ilmenite NiTiO3 (R-3) / HSE06 (remark: not the ground state) / calculated widest gap near the Fermi level: 3.933 eV / calculated gap between filled and empty levels: 3.933 eV / largest spin moment on one atom: 1.733 μB; vs measured: ordered moment = 2.25 μB (powder, for Ni, neutron diffraction)
Ir2Mo (I4_1/amd), (001) surface, 17.3 Å film / MACE-MPA-0 (machine-learned potential) / surface energy: 3.0 J/m2
URe3O12 (Im-3m) / MACE-MPA-0 (machine-learned potential) / volume: 15 Å³/atom
Si8C7Ge (Pmm2), neutral Si vacancy (site 3 of 6), 64-atom cell, from the pure elements / r2SCAN / defect formation energy: 5.6 eV